Computed values

compound  symmetry  functional  mean atomic volume [A^3/atom]  experiment
LiFe4AlO8  R3m  DFT-r2SCAN  10.1  -
Ba3EuO3Cl3  R3  DFT-r2SCAN  25.7  -
Lu3TaO7  P21/c, #14  r²SCANh  12.7  -
Cs2TiF6  P-3m1, #164  DFT-PBE  20.0  volume 18.59 Å³/atom (295 K, diffraction)